DFT results

Task: estimate the DFT-LDA result for Np3Se4 (I-43d) (+1.2% [001] uniaxial strain).
Answer: density of states N(E) averaged over approximately E_F ± 0.4 eV 2.716 states/eV per atom, spin polarization around the Fermi energy 92.73 % and largest local spin magnetic moment μ_spin 3.763 μB

Task: estimate the r²SCAN+rVV10 result for Sn5Si8C (R3m).
Answer: density of states N(E) averaged over approximately E_F ± 0.4 eV 0.146 states/eV per atom

Task: estimate the BLYP result for Ir5Co (C2/m) (spins 120° spiral).
Answer: density of states N(E) averaged over approximately E_F ± 0.4 eV 1.365 states/eV per atom and largest local spin magnetic moment μ_spin 1.217 μB

Task: estimate the HSE06+D3(BJ) result for ZrPt3S4Se4 (P3m1) (pressure: 1 GPa).
Answer: density of states N(E) averaged over approximately E_F ± 0.4 eV 0.076 states/eV per atom

Task: estimate the r2SCAN meta-GGA result for Sn3As2Se6 (P-31m).
Answer: density of states N(E) averaged over approximately E_F ± 0.4 eV 0.197 states/eV per atom

Q: What does BEEF-vdW give for Ti3Au3Zn3Al2Ga (P-1) (P-1 ordering, 67% unlike pairs)?
A: The density of states N(E) averaged over approximately E_F ± 0.4 eV is 0.620 states/eV per atom.

Task: estimate the HSE06 hybrid DFT result for FeZn6 (Fm-3m) (ferromagnetic).
Answer: density of states N(E) averaged over approximately E_F ± 0.4 eV 0.265 states/eV per atom and largest local spin magnetic moment μ_spin 2.772 μB

Task: estimate the r²SCAN+D3(BJ)-ATM result for TaNb2WSe8 (Pmm2).
Answer: density of states N(E) averaged over approximately E_F ± 0.4 eV 0.528 states/eV per atom

Task: estimate the DFT-LDA result for Ta6Al7 (R-3m) (-3% [11-20] uniaxial strain).
Answer: density of states N(E) averaged over approximately E_F ± 0.4 eV 0.589 states/eV per atom

Task: estimate the vdW-DF2 result for LiMg3Hf4Co6 (Pm) (remark: doubtful: the average over energy may be far from the value at the Fermi level itself, and can even change the other way).
Answer: density of states N(E) averaged over approximately E_F ± 0.4 eV 0.839 states/eV per atom

Q: What does HSE06 hybrid DFT give for MnN (manganese mononitride) (I4/mmm) ((100) biaxial strain, ε = -1%)?
A: The density of states N(E) averaged over approximately E_F ± 0.4 eV is 0.209 states/eV per atom and the largest local spin magnetic moment μ_spin is 3.523 μB.
Experimentally, unstrained MnN (theta-MnN, tetragonally distorted NaCl type, I4/mmm) has an ordered moment of 3.3 μB (for Mn, 300 K, neutron powder diffraction).

Task: estimate the GGA-PBEsol result for VWMn4 (P-3m1) (at the lattice parameters of NbWMn4).
Answer: density of states N(E) averaged over approximately E_F ± 0.4 eV 1.465 states/eV per atom, VRH shear modulus G 91.12 GPa, aggregate Young's modulus Y (VRH) 242.1 GPa, C11 367.9 GPa, C12 184.7 GPa and C13 158.8 GPa

Task: estimate the r2SCAN meta-GGA result for Nb4MnRu (Amm2).
Answer: density of states N(E) averaged over approximately E_F ± 0.4 eV 0.628 states/eV per atom and energy per atom referenced to the Pmmn atomic arrangement 1.195 meV per atom

Q: What does r2SCAN meta-GGA give for La8P4Se2S (C2/m) (-1.6% uniaxial strain along [010])?
A: The density of states N(E) averaged over approximately E_F ± 0.4 eV is 0.543 states/eV per atom, the E_strained − E_unstrained is 3.588 meV per atom and the uniaxial tensile stress (negative in compression) is -2.526 GPa.

Task: estimate the r²SCAN+rVV10 result for Na4Co3IrTe8 (R-3m) (at the lattice parameters of Ag4Co3IrTe8).
Answer: density of states N(E) averaged over approximately E_F ± 0.4 eV 0.240 states/eV per atom

Task: estimate the DFT-LDA result for Co3Ni5Ge4 (P3m1).
Answer: density of states N(E) averaged over approximately E_F ± 0.4 eV 0.777 states/eV per atom

Task: estimate the WC result for CaCoNi3O8 (R-3m).
Answer: density of states N(E) averaged over approximately E_F ± 0.4 eV 0.562 states/eV per atom, spin polarization around the Fermi energy 37.95 % and largest local spin magnetic moment μ_spin 0.239 μB

Task: estimate the r²SCAN+rVV10 result for Ge2Sb2Se5 (P-3m1) (P-3m1 ordering, 14% unlike pairs).
Answer: density of states N(E) averaged over approximately E_F ± 0.4 eV 0.181 states/eV per atom and energy per atom referenced to the P-3m1-ordered phase with 29% unlike pairs 17.96 meV per atom

Task: estimate the DFT-LDA result for AgAuGa2S8 (P-1).
Answer: density of states N(E) averaged over approximately E_F ± 0.4 eV 0.387 states/eV per atom

Task: estimate the MVS result for Mo2CoPtAl8 (R3) (-4.5% (10-10) biaxial strain, out-of-plane dimension fixed).
Answer: density of states N(E) averaged over approximately E_F ± 0.4 eV 0.315 states/eV per atom

Q: What does BEEF-vdW give for Sc3IrZn2 (I4/mmm) ((001) biaxial strain, ε = +1%)?
A: The density of states N(E) averaged over approximately E_F ± 0.4 eV is 0.626 states/eV per atom.

Q: What does HSE06 hybrid DFT give for FeSi5 (I4/mcm) ((001) biaxial strain, ε = -1%)?
A: The density of states N(E) averaged over approximately E_F ± 0.4 eV is 0.342 states/eV per atom, the E_strained − E_unstrained is 2.690 meV per atom and the average in-plane normal stress (+ tensile, − compressive) is -3.557 GPa.

Task: estimate the DFT-LDA result for V2Re2STe7 (P3m1).
Answer: density of states N(E) averaged over approximately E_F ± 0.4 eV 0.782 states/eV per atom, spin polarization around the Fermi energy -5.64 % and largest local spin magnetic moment μ_spin 0.608 μB

Q: What does rVV10 give for VPtSe2Te2 (Cm) (moments aligned in the same direction)?
A: The density of states N(E) averaged over approximately E_F ± 0.4 eV is 0.504 states/eV per atom, the spin polarization around the Fermi energy is 42.18 % and the largest local spin magnetic moment μ_spin is 0.981 μB.